With rev-vdW-DF2, we obtain for aluminum tantalate (AlTaO₄) (#115) an E_form of -2.96 eV per atom.
With MACE-MPA-0 (machine-learned potential), we obtain for RhCo4 (I4/mmm) an elastic tensor component C44 of 145.1 GPa, a Poisson's ratio from the Hill-averaged bulk and shear moduli of 0.289, a polycrystalline longitudinal sound velocity of 6.035 km/s, a transverse wave speed c_T in a polycrystalline solid of 3.288 km/s and a Θ_D (elastic) of 480.6 K.
With DFT (PBEsol), we obtain for Mn4Te3Se (R-3m) (+1.5% uniaxial strain along [0001]) an a of 7.854 angstrom, a c lattice constant of 9.789 angstrom, a mass density of 6.491 g/cm³, an average distance from each atom to its closest neighbor of 2.793 angstrom, a shortest bond length from Te to its first coordination sphere of 2.793 angstrom and a longest Te bond length in the first coordination shell of 2.793 angstrom.
Calculations on CsKPtF₆ (#216) (+2% uniaxial strain along [111]) with B3LYP yield a theoretical direct band gap of 5.115 eV.
Calculations on HgZnTe2 (P3m1) (+0.5% uniaxial strain along [0001]) with SCAN (remark: doubtful: the gap is so narrow that the bands may be crossed or inverted) yield a theoretical direct band gap of 0.056 eV.
Calculations on PtPbSi (#216) with DFT (PBEsol) yield an E_form of -0.06 eV per atom.
Calculations on K₂PdH₄ (#139) with DFT (PBEsol) yield a DOS within ~0.2 eV of E_F of 0.174 states/eV per atom.
Calculations on Ti₄C₃ (#160) with DFT (PBE) yield a DOS within ~0.2 eV of E_F of 0.412 states/eV per atom.
With DFT (PBEsol), we obtain for SbBPAs (#160) a lowest Γ-point phonon frequency excluding acoustic modes (imaginary reported as negative) of 57.70 cm⁻¹.
With SevenNet-0 (machine-learned potential), we obtain for SiSnGe₂O₈ (#65) (remark: without LO-TO splitting) a highest optical phonon frequency at Γ of 809 cm⁻¹.
Calculations on CoCu (#187) (on the lattice of CoPd) with r2SCAN meta-GGA yield a magnetization M of 0.92 μB per atom.
Calculations on BaNiSTe (Pmm2) (at 2 GPa) with DFT (PBEsol) yield an a of 4.452 angstrom, a cell length b of 4.653 angstrom, a c lattice constant of 9.196 angstrom, a mass density of 6.201 g/cm³, an average distance from each atom to its closest neighbor of 2.583 angstrom and a shortest bond length from Te to its first coordination sphere of 2.450 angstrom.
With SCAN, we obtain for RuNiSi₄ (#166) (remark: doubtful: it includes the strain energy of another functional's geometry) an E_form of -0.34 eV per atom.
Calculations on ordered Sn₀.₁₂₅Si₀.₈₇₅C (#6) (+3% shear strain between [010] and [100]) with HSE06@PBE yield a theoretical direct band gap of 2.519 eV.
With DFT (PBEsol), we obtain for SnZnTe₂ (#59) (at 4 GPa) a theoretical bandgap of 0.00 eV.
Calculations on SnGe₄STe₄ (#160) with rVV10 yield an electron effective mass m* of 0.25 m0.
Calculations on ordered Sn₀.₅Ge₀.₅ (#119) with DFT (PBE) yield an average volume per atom of 23.9 Å^3/atom.
With DFT (PBE), we obtain for GdCo₄B₄ (#137) (-1.2% uniaxial strain along [110]) a mean transverse strain ε_trans of 0.297 %.
Calculations on low quartz (silica) with r2SCAN meta-GGA yield an isotropic shear modulus μ (Hill approximation) of 43.95 GPa, a Young's modulus (Voigt–Reuss–Hill average) of 95.27 GPa and a total energy with respect to the C2221 structure of -8.56 meV/atom. When it is measured, the shear modulus is 44.3 GPa (295 K, Voigt-Reuss-Hill average of measured elastic constants) and the Young's modulus is 76 GPa (quartz, single crystal, whisker, tensile along whisker axis).
With r2SCAN meta-GGA, we obtain for ZnSe (Fm-3m) (remark: doubtful) a DOS within ~0.2 eV of E_F of 0.184 states/eV per atom.
Calculations on LaNaOS (#129) with PBE+D3(BJ) yield an electron effective mass m* of 0.40 m0.
Calculations on marcasite-type osmium diphosphide (#58) with GW (G₀W₀@LDA) yield a theoretical bandgap of 0.59 eV. Experiment gives it an optical gap of 1.2 eV (ceramic, 298 K, approximate, sintered sample, diffuse reflectance).
Calculations on HfZr₂TiSe₈ (#121) with r2SCAN meta-GGA (remark: without LO-TO splitting) yield a highest optical phonon frequency at Γ of 294 cm⁻¹.
With PBE+D3(BJ), we obtain for InSbSTe2 (R3m) (remark: doubtful: the cell is unstable against strain in DFT) an elastic tensor component C11 of 67.10 GPa, an elastic tensor component C12 of 44.41 GPa, an elastic tensor component C13 of 26.31 GPa, an elastic tensor component C33 of 37.49 GPa and an elastic tensor component C44 of -1.65 GPa.